Formula  Symmetry  System  observed  Functional  Remark  Theoretical direct band gap [eV]
ZrHfO4 (100) surface  P21, #4  thickness t = 10.1 Å  -  HSE06@PBE  -  5.251
HgCd2STe2 (010) surface  Imm2, #44  thickness t = 6.7 Å  -  PBE0@PBE  -  2.403
Pb2SSe  Pmn21, #31  -  PbS0.5Se0.5 (alloy, Fm-3m): band gap 0.33 eV (300 K)  HSEsol  -  0.560
Ga2PAs  Pmn21, #31  -  GaP0.5As0.5 (alloy, F-43m): smallest direct gap 2.04 eV (polycrystal, 1e+17 carriers per cm³, 300 K, electroreflectance)  HSE06@PBE  -  1.509
beta-GaS  P63/mmc, #194  ultrathin sheet, 3 ML  bulk GaS (P63/mmc): smallest direct gap 3.05 eV  r2SCAN  -  2.423
WTiO4  P21/c  (001) surface, 4.9 Å film  -  PBEsol  -  0.344
wurtzite SiC (11-20) surface  -  H-passivated thin film, t = 7.7 Å  bulk SiC (3C, F-43m): smallest direct gap 6.0 eV (298 K)  GLLB-SC  -  4.952
Sb2Te3  R-3m, #166  ultrathin sheet, 3 ML  -  HSE06+D3(BJ)  -  0.409
GaB2N3 (100) surface  Imm2, #44  thickness t = 6.8 Å  -  HSE06@PBE  -  3.563
CaZn2P2  P-3m1  (11-20) surface, 8.0 Å film  -  r2SCAN  -  1.720
SnGeS2  Cm, #8  -  -  HSE03  -  0.360
Cd2SnO4  -  (010) film, about 10 Å thick  -  HSE06@PBE  -  2.020
TiZrSr2O6 (100) surface  I4/m, #87  thickness t = 8.5 Å  -  PBE  -  2.887
wurtzite AlN (11-20) surface  P63mc, #186  thickness t = 9.4 Å  bulk AlN (wurtzite, P63mc): band gap 6.2 eV (300 K, direct)  HSE06@PBE  -  4.231
GeSiO4  P21/c, #14  -  -  HSE06@PBE  -  4.964
MgZnO2  R3m  (11-20) surface, 9.8 Å film  MgZnO2 (alloy, P63mc): band gap 4.5 eV (film)  PBE  -  1.960
Hg4MgTe5 (100) surface  I-4m2, #119  thickness t = 6.9 Å  -  PBEsol  -  0.752
4H-ZnS  P63mc  (10-10) surface, 6.7 Å film  bulk ZnS (4H, P63mc): band gap 3.85 eV  PBEsol+D3  -  2.106
ferroelectric NaNO2 (110) surface  -  thickness t = 15.2 Å  bulk NaNO2 (Imm2): optical gap 3.22 eV (77 K, optical absorption onset)  HSE06@PBE  -  4.416
B4 ZnO (11-20) surface  -  thickness t = 9.9 Å  bulk ZnO (wurtzite, P63mc): band gap 3.4 eV (300 K)  HSE06@PBE  -  2.867
GeSiN2O (100) surface  P21, #4  thickness t = 14.4 Å  -  r2SCAN+rVV10  -  3.648
tetragonal AgI  P4/nmm, #129  ultrathin sheet, 2 ML  bulk AgI (P63mc): band gap 2.8 eV  r2SCAN+rVV10  -  2.017
ZnBi  Pbca  (010) surface, 8.1 Å film  -  WC  -  0.563
MoWO6  Pm, #6  ultrathin sheet, thickness 1 layer  -  PBE  -  2.105
Ga2RbCsS4 (100) surface  C2, #5  thickness t = 14.1 Å  -  PBE+D4  -  2.610
GeC  P63/mmc  -  -  HSE06@PBE  -  1.102
MgCdSSe (11-20) surface  R3m, #160  thickness t = 6.2 Å  -  HSE06@PBE  -  3.051
anatase HfO2  I41/amd  (100) surface, 4.0 Å film  bulk HfO2 (monoclinic, P21/c): smallest direct gap 5.61 eV (powder, 300 K, diffuse reflectance)  r2SCAN  -  5.069
BiS2  C2/m, #12  -  -  WC  -  1.199
AlGaInP3 (010) surface  Cm, #8  thickness t = 7.9 Å  -  HSE06@PBE  -  2.264
baddeleyite-type TiO2 (100) surface  -  thickness t = 14.1 Å  bulk TiO2 (anatase, I41/amd): smallest direct gap 3.5 eV  HSEsol  -  3.703
anatase-type SnO2 (001) surface  -  thickness t = 20.8 Å  bulk SnO2 (P42/mnm): band gap 3.6 eV (300 K, optical)  HSE06  doubtful: the step to a band edge, which was taken from another method's bands, may not hold here  1.375